Computed values

Crystal  Symmetry  System  Theory  Remark  Result  observed
orthorhombic calcium nickel germanide (CaNiGe2)  No. 63  (131)-oriented surface  r2SCAN meta-GGA  on (131), next to Ni  barrier to splitting adsorbed H2 in r2SCAN 0.20 eV; transition-state energy for splitting H2 in r2SCAN -0.21 eV; energy of H2's fragments side by side in r2SCAN -0.36 eV  -
ScAlO3 perovskite  No. 62  -  HSE06 hybrid DFT  -  volume 9.2 Å³ per atom  volume 9.30 Å³/atom (293 K, diffraction)
monoclinic Ge1 O5 W1  No. 13  -  r²SCAN+U+rVV10  -  formation energy -2.01 eV per atom  -
rhombohedral manganese cobalt arsenide (Mn2CoAs3)  No. 166  -  r2SCAN meta-GGA  -  bulk modulus 104 GPa  -